At the HSE06 level, monoclinic YGeCl₅ (space group P2₁/m, #11) shows a calculated band gap of 4.97 eV.
According to HSE06, tetragonal BaInAlTe₄ (space group P4/nbm, #125) has a calculated band gap of 1.84 eV.
At the PBEsol level, Rh3PbGe2 (space group P21/c) shows a calculated band gap of 0.00 eV.
At the an optimally tuned hybrid with spin-orbit coupling level, Y2MgTe4 (space group Fd-3m) shows a calculated band gap of 1.51 eV.
At the r²SCAN level, spinel magnesium indium sulfide shows a calculated band gap of 2.21 eV.
At the r²SCAN level, LiZn2GaO4 (space group I-42m) shows a calculated band gap of 2.35 eV.
At the GW (G0W0 from r²SCAN) level, Na2MoO4 (space group Fd-3m) (start: r²SCAN) shows a calculated band gap of 7.47 eV. As measured, Na2MoO4 (Fd-3m) has an optical gap of 4.57 eV (absorption edge from [F(R)hv]^2 plot, UV-Vis diffuse reflectance).
At the r²SCAN+rVV10 level, Ba2SmInTe5 (space group Cmc21) (remark: 4f levels left out) shows a calculated band gap of 0.99 eV.
At the HSE06 level, tetragonal MgBeTe₂ (space group I4̄2d, #122) shows a calculated band gap of 2.87 eV.
According to HSE06, monoclinic ZnNiSb₂F₁₆ (space group P2₁/c, #14) has a calculated band gap of 3.17 eV.
According to GW (G0W0 from r²SCAN), orthorhombic Al₄GeAs₄O₁₈ (space group Cmm2, #35) has a calculated band gap of 3.97 eV.
According to HSE06, Sr₃Sc₂Ge₃O₁₂ garnet has a calculated band gap of 5.24 eV.
According to r²SCAN, monoclinic Ag₂NiO₂ (space group C2/m, #12) has a calculated band gap of 0.00 eV. Experimentally, it has a band gap of 0 eV (a metal, no gap).
According to DD-r²SCANH, orthorhombic scandium oxychloride (space group Pmmn, #59) has a calculated band gap of 7.61 eV.
At the r²SCAN level, trigonal Ba₃La₄O₉ (space group P3̄m1, #164) shows a calculated band gap of 3.10 eV.
At the HSE06 level, trigonal KScSeS (space group P3m1, #156) shows a calculated band gap of 2.48 eV.
According to HSE06, Ag3BO3 (space group R32) has a calculated band gap of 0.00 eV.
According to HSE06, tetragonal Cs₂SnBrF₅ (space group I4mm, #107) has a calculated band gap of 5.29 eV.
According to HSE06, chalcopyrite silver aluminum sulfide (space group I4̄2d, #122) has a calculated band gap of 3.17 eV. As measured, it has a band gap of 3.13 eV (chalcopyrite).
According to r²SCAN+rVV10, KSiN2H (space group Pca21) has a calculated band gap of 3.63 eV.
According to r²SCAN+rVV10, cubic Cs₂PdF₆ (space group Fm3̄m, #225) has a calculated band gap of 2.77 eV.
According to GW (G0W0 from r²SCAN), rhombohedral magnesium hexafluorosilicate (space group R3̄, #148) has a calculated band gap of 13.69 eV.
According to HSE06, tetragonal LaTaO₂F₄ (space group I4/m, #87) has a calculated band gap of 4.99 eV.
According to HSE06, rhombohedral LiLaTe₂ (space group R3̄m, #166) has a calculated band gap of 1.60 eV.
According to HSE06, chalcopyrite ZnSiSb₂ has a calculated band gap of 1.15 eV.
At the r²SCAN level, triclinic LuZrF₇ (space group P1̄, #2) shows a calculated band gap of 6.33 eV.
At the r²SCAN level, monoclinic sodium tetrafluoroaluminate (space group C2, #5) shows a calculated band gap of 7.53 eV.
At the r²SCAN level, orthorhombic Ni₂SbTe₂ (space group Amm2, #38) shows a calculated band gap of 0.00 eV.
According to PBEsol, cubic Mg₄Rh₄Ir₃P₆ (space group Pm3̄n, #223) has a calculated band gap of 0.00 eV.
According to HSE06, tetragonal CsNaO (space group P4/nmm, #129) has a calculated band gap of 3.07 eV.
According to r²SCAN, tetragonal KCdAs (space group P4/nmm, #129) has a calculated band gap of 0.65 eV.
At the r²SCAN+rVV10 level, CsH (space group Cmcm) shows a calculated band gap of 2.85 eV. In the lab, CsH (Fm-3m) shows a band gap of 4.4 eV (at zero pressure).